DFT results

crystal	space group	case	functional	average volume per atom [Å³ per atom]	observed
tetragonal LaVO4	I41/amd	+1% biaxial strain in the (100) plane	DFT-PBE	15.7	unstrained LaVO4 (P21/c): volume = 13.91 Å³/atom (diffraction)
orthorhombic Zr2TaNbN4 (zirconium tantalum niobium nitride)	Pmm2	(001) biaxial strain, ε = +2%	DFT-PBEsol	11.4	-
L12 PtCo3	-	-	DFT-PBEsol	11.7	-
tetragonal HfMoN2 (hafnium molybdenum nitride)	P4/mmm	-	PET-OMAD-S (machine-learned potential)	10.6	-
In	Im-3m	-	DFT-PBEsol	25.8	In (I4/mmm): volume = 26.14 Å³/atom (diffraction)
orthorhombic Ga3InP3Sb	Pmm2	-	GFN1-xTB (tight binding)	24.3	-
monoclinic ordered GaP0.25As0.75	Pm	under 0.5 GPa	PET-OMAD-S+D3(BJ) (machine-learned potential)	21.2	-
tetragonal perovskite potassium niobium oxide	-	-	DFT-r2SCAN	13.0	volume = 12.98 Å³/atom (diffraction)